1. rhombohedral MoLi3O3H3 (space group R3, no. 146): DFT (r2SCAN) electron effective mass 4.02 electron masses
2. tetragonal cadmium metatantalate (space group P42/mnm, no. 136): DFT (PBEsol) elastic constant C33 359.7 GPa, elastic constant C44 56.41 GPa, Poisson's ratio (Hill average) 0.332, longitudinal speed of sound in a polycrystal 5.920 km/s, transverse speed of sound in a polycrystal 2.966 km/s, elastic Debye temperature 427.7 K
3. triclinic C2H8ClN5O (space group P-1, no. 2), under uniaxial strain of -4.5% in the [001] direction: PET-OMAD-S+D3(BJ) (machine-learned potential) volume 9 Å³ per atom; vs experimental value: unstrained C2H8ClN5O (P-1): volume 9.67 Å³/atom (120 K, diffraction)
4. tetragonal Sn3CdO4 (space group I4mm, no. 107): HSE06+D3 computed smallest direct gap 1.817 eV
5. monoclinic Cr3MoNbC2 (space group Cm, no. 8), under uniaxial strain of +2% in the [001] direction: hybrid DFT (HSE06) (remark: doubtful: the average over energy may be far from the value at the Fermi level itself, and can even change the other way) density of states within about 0.2 eV of the Fermi level 0.416 states/eV per atom
6. monoclinic BiTeS (space group C2/m, no. 12): DFT (PBEsol) shortest distance from S to its first shell of neighbours 2.680 Å, longest distance from S to its first shell of neighbours 2.987 Å
7. monoclinic Hg2Cd5STe6 (space group Cm, no. 8), +2.4% (001) biaxial strain: DFT (LDA) (remark: doubtful: the gap is so narrow that the bands may be crossed or inverted) computed band gap 0.0 eV
8. cubic BiNa2Cs (space group Fm-3m, no. 225), at the lattice parameters of CsNa2Sb: PBEsol+D3 hole mass (harmonic mean over directions) 0.108 m_e, shear modulus (Hill average) 13.36 GPa, Young's modulus (Hill average) 33.22 GPa, elastic constant C11 44.05 GPa, elastic constant C12 10.32 GPa
9. monoclinic NiW3Zr2 (space group C2, no. 5), external pressure of 8 GPa: DFT (PBEsol) (remark: doubtful: the cells may differ in a second way, such as a distortion that only some of them made, so their differences needn't come from the stated change) mean distance from the Zr site to its 12 nearest neighbours 2.890 Å
10. monoclinic Mn2NbTe6 (space group C2/m, no. 12), +1.6% (010) biaxial strain, out-of-plane dimension fixed: HSEsol largest spin moment on one atom 4.005 μB
11. monoclinic NiSi2P3 (space group Cc, no. 9): MACE-MPA-0 (machine-learned potential) bulk modulus 98 GPa
12. orthorhombic Li4Rb3KTe4 (space group Pmm2, no. 25): PBEsol+D4 volume 30 Å³ per atom
13. trigonal Co2TiSi6 (space group P-3m1, no. 164), -3% (11-20) biaxial strain: DFT (r2SCAN) strain normal to the (11-20) plane 2.564 %
14. tetragonal Pt6FeCr (space group P4/mmm, no. 123): DFT (PBEsol) density of states within about 0.2 eV of the Fermi level 1.266 states/eV per atom, spin polarisation near the Fermi level 27.26 %, largest spin moment on one atom 3.187 μB
15. Ga2SiO5 (space group Pnma), at 9 GPa: hybrid DFT (HSE06) computed smallest direct gap 5.946 eV
16. triclinic C10H12N4O5Se (space group P1, no. 1): HISS computed band gap 4.5 eV
17. trigonal GaLaN2 (space group P3121, no. 152), under uniaxial strain of -1.2% in the [0001] direction: TASK computed band gap 3.9 eV
18. cubic mercuric telluride (space group F-43m, no. 216), -3% (110) biaxial strain, out-of-plane dimension fixed: r2SCAN-L computed band gap 0.0 eV; vs experimental value: unstrained HgTe (F-43m): band gap 0.0 eV (300 K)
19. hexagonal PdCsBr3 (space group P63/mmc, no. 194): MACE-MPA-0 (machine-learned potential) bulk modulus 13 GPa
20. GdOCl (space group P4/nmm), +3% uniaxial strain along [001], other dimensions held: DFT (r2SCAN) magnetic moment 2.3 μB per atom
21. trigonal Ce2O2S (space group P-3m1, no. 164), +3% (0001) biaxial strain, out-of-plane dimension fixed: DFT (PBEsol) mean distance to the nearest neighbour 2.445 Å, shortest distance from S to its first shell of neighbours 2.991 Å, longest distance from S to its first shell of neighbours 2.991 Å
22. CuF3 (space group C2/m), +4.5% shear strain between [010] and [001]: SOGGA11-X largest spin moment on one atom 1.270 μB
23. La2Li3AlGa4 (space group P-4m2): PET-OMat-S (machine-learned potential) lowest optical phonon at the zone centre (negative if imaginary) 44.94 cm⁻¹
24. rhombohedral AlCr2ScO6 (space group R3, no. 146): DFT (PBEsol) shear modulus (Hill average) 106.4 GPa, Young's modulus (Hill average) 275.6 GPa, elastic constant C11 368.3 GPa, elastic constant C12 171.8 GPa, elastic constant C13 156.1 GPa, elastic constant C33 321.7 GPa
25. rhombohedral CuCo7Nb3Ti (space group R3m, no. 160): MACE-MPA-0 (machine-learned potential) elastic constant C44 59.19 GPa, Poisson's ratio (Hill average) 0.352, longitudinal speed of sound in a polycrystal 5.888 km/s, transverse speed of sound in a polycrystal 2.815 km/s, elastic Debye temperature 402.7 K
26. trigonal diphosphorus triselenide (space group P-3m1, no. 164): rev-vdW-DF2 shear modulus (Hill average) 21.92 GPa, Young's modulus (Hill average) 56.00 GPa, elastic constant C11 121.2 GPa, elastic constant C12 32.86 GPa, elastic constant C13 16.31 GPa, elastic constant C33 47.71 GPa
27. ZnHfO3 (space group R3c): DFT (PBEsol) lowest optical phonon at the zone centre (negative if imaginary) 84.39 cm⁻¹
28. Y3NiIn5 (space group P-62m): DFT (r2SCAN) volume 23 Å³ per atom
29. triclinic Zn2Ag3CuSi2S8 (space group P1, no. 1), under uniaxial strain of -2% in the [010] direction: hybrid DFT (HSE06) computed band gap 2.6 eV
30. LiLaTe2 (space group R-3m): sX-LDA computed smallest direct gap 2.103 eV, hole mass (harmonic mean over directions) 0.484 m_e
31. monoclinic Nb3TaGa4O16 (space group C2, no. 5), under uniaxial strain of -3.6% in the [001] direction: DFT (PBEsol) energy relative to the unstrained cell 11.72 meV/atom, uniaxial stress, positive in tension -9.553 GPa
32. cubic Pt7Cr (space group Fm-3m, no. 225): LAK density of states within about 0.2 eV of the Fermi level 1.721 states/eV per atom, largest spin moment on one atom 0.336 μB